DFT results

Formula, Symmetry, Case, Theory, Remark, Result, experiment
SnPd4Te5Se5, No. 156, "uniaxial strain ∥ [1-100]: -2.25%, transverse dimensions constant", DFT-LDA, -, density of states within about 0.4 eV of the Fermi level 0.484 states/eV per atom, -
CoPtNi2Si4, No. 6, biaxially strained by +2% in the (010) plane, r2SCAN meta-GGA, -, density of states within about 0.4 eV of the Fermi level 0.283 states/eV per atom, -
FePt6Si, No. 123, -, RPBE, -, density of states within about 0.4 eV of the Fermi level 0.734 states/eV per atom; largest spin moment on one atom 3.270 μB, -
Hf5ZrN6, No. 10, biaxially strained by +2% in the (001) plane, DFT (PBEsol), -, "density of states within about 0.4 eV of the Fermi level 0.287 states/eV per atom; energy relative to the unstrained cell 13.76 meV/atom; mean in-plane stress, positive in tension 9.493 GPa", -
Li7Pb2, No. 65, -, DFT (PBE), -, density of states within about 0.4 eV of the Fermi level 0.204 states/eV per atom; shear modulus (Hill average) 20.13 GPa; Young's modulus (Hill average) 47.26 GPa; Poisson's ratio (Hill average) 0.174; longitudinal speed of sound in a polycrystal 3.342 km/s; transverse speed of sound in a polycrystal 2.100 km/s, -
CoFe, No. 164, biaxially strained by -1.5% in the (10-10) plane, DFT (PBEsol), doubtful, "density of states within about 0.4 eV of the Fermi level 1.333 states/eV per atom; largest spin moment on one atom 1.350 μB; energy relative to the unstrained cell 7.533 meV/atom; mean in-plane stress, positive in tension -7.583 GPa", unstrained CoFe (Pm-3m): ordered moment = 2.9 μB (for Fe)
ordered Hf0.5Zr0.5N, No. 2, -, DFT (PBEsol), -, density of states within about 0.4 eV of the Fermi level 0.254 states/eV per atom; energy relative to the P-6m2 order 0.697 meV/atom, -
LaAl7N8, No. 123, -, MS2, -, density of states within about 0.4 eV of the Fermi level 0.067 states/eV per atom, -
HfTi2TaN4, No. 156, strained +1.8% in shear between [0001] and [1-100], DFT (PBE), -, density of states within about 0.4 eV of the Fermi level 0.380 states/eV per atom; energy relative to the unstrained cell 1.080 meV/atom; shear stress 1.822 GPa, -
Th2FeN3, Immm, -, DFT (PBEsol), -, density of states within about 0.4 eV of the Fermi level 0.426 states/eV per atom, -
Zr2TiN3, P21/m, +2% biaxial strain in the (010) plane, r2SCAN meta-GGA, -, density of states within about 0.4 eV of the Fermi level 0.364 states/eV per atom, -
NbTi2MoS8, No. 187, in the unit cell of NbW2MoS8, MS2, -, density of states within about 0.4 eV of the Fermi level 0.328 states/eV per atom, -
ordered Pt2Ge0.25Si0.75, No. 6, -, RPBE, -, density of states within about 0.4 eV of the Fermi level 0.166 states/eV per atom, -
mu-Nb6Co7, R-3m, "+3% biaxial strain in the (0001) plane, other dimensions held", DFT (PBEsol), -, "density of states within about 0.4 eV of the Fermi level 1.284 states/eV per atom; spin polarisation near the Fermi level -6.23 %; largest spin moment on one atom 1.068 μB; mean in-plane stress, positive in tension 13.90 GPa", -
AuLiAl4, No. 66, -, revPBE, -, density of states within about 0.4 eV of the Fermi level 0.333 states/eV per atom, -
TaWMo2S8, Imm2, +1.2% biaxial strain in the (010) plane, GFN1-xTB (tight binding), -, density of states within about 0.4 eV of the Fermi level 0.292 states/eV per atom, -
Co3Ni2Si10, No. 12, "uniaxial strain ∥ [100]: -3%, transverse dimensions constant", DFT-LDA, -, "density of states within about 0.4 eV of the Fermi level 0.206 states/eV per atom; energy relative to the unstrained cell 12.17 meV/atom; uniaxial stress, positive in tension -11.09 GPa", -
Ti6CN5, C2/m, "+2% biaxial strain in the (100) plane, other dimensions held", DFT (PBEsol), -, "density of states within about 0.4 eV of the Fermi level 0.376 states/eV per atom; energy relative to the unstrained cell 15.61 meV/atom; mean in-plane stress, positive in tension 12.91 GPa", -
Ru3Cu2NiAl6, No. 65, [010] axis strained uniaxially by -3.6%, LDA (VWN), -, density of states within about 0.4 eV of the Fermi level 0.320 states/eV per atom, -
MnNi2Cu, No. 65, [100] axis strained uniaxially by +0.5%, DFT-LDA, doubtful, density of states within about 0.4 eV of the Fermi level 0.885 states/eV per atom, -
HfMoN2, No. 156, -, DFT (PBE), -, density of states within about 0.4 eV of the Fermi level 0.366 states/eV per atom, -
wolframite-type FeWO4, -, "uniaxial strain ∥ [001]: +2%, transverse dimensions constant", DFT (PBEsol), -, "density of states within about 0.4 eV of the Fermi level 0.475 states/eV per atom; spin polarisation near the Fermi level -99.74 %; largest spin moment on one atom 3.555 μB; energy relative to the unstrained cell 3.624 meV/atom; uniaxial stress, positive in tension 5.700 GPa", "FeWO4 (P2/c): ordered moment = 4.75 μB (for Fe, at 30 K, by neutron diffraction, on a powder)"
LaNi3, No. 166, [1-100] axis strained uniaxially by -1%, DFT (PBEsol), doubtful, density of states within about 0.4 eV of the Fermi level 0.817 states/eV per atom, -
WO2, No. 205, -, DFT-LDA, -, density of states within about 0.4 eV of the Fermi level 0.947 states/eV per atom, -
Mn3SnN, No. 166, -, DFT-LDA, -, density of states within about 0.4 eV of the Fermi level 0.869 states/eV per atom; largest spin moment on one atom 2.025 μB, "Mn3SnN (Pm-3m): ordered moment = 2.5 μB (powder, for Mn, 250 K, neutron diffraction)"
AgCu2Sb, No. 156, [11-20] axis strained uniaxially by -0.75%, DFT-LDA, -, density of states within about 0.4 eV of the Fermi level 0.362 states/eV per atom, -
CsW2O6, No. 227, biaxially strained by +3% in the (001) plane, DFT-LDA, "doubtful: the average over energy may be far from the value at the Fermi level itself, and can even change the other way", density of states within about 0.4 eV of the Fermi level 0.500 states/eV per atom, -
CrMnPGe, No. 8, -, DFT (PBEsol), doubtful, density of states within about 0.4 eV of the Fermi level 0.745 states/eV per atom; largest spin moment on one atom 1.532 μB, -
MoReS3Se, No. 6, biaxially strained by +1% in the (001) plane, PBE+D3(BJ), -, "density of states within about 0.4 eV of the Fermi level 0.429 states/eV per atom; energy relative to the unstrained cell 1.909 meV/atom; mean in-plane stress, positive in tension 1.669 GPa", -
Rb4Au7Sn2, No. 166, -, WC, -, density of states within about 0.4 eV of the Fermi level 0.229 states/eV per atom, -
Ta3Si3C5, No. 8, "+3% biaxial strain parallel to (001), zero out-of-plane strain", DFT (PBEsol), -, "density of states within about 0.4 eV of the Fermi level 0.222 states/eV per atom; energy relative to the unstrained cell 34.43 meV/atom; mean in-plane stress, positive in tension 16.22 GPa", -
RuIr3O8, No. 148, biaxially strained by -1.6% in the (0001) plane, SCAN, doubtful, density of states within about 0.4 eV of the Fermi level 0.576 states/eV per atom, -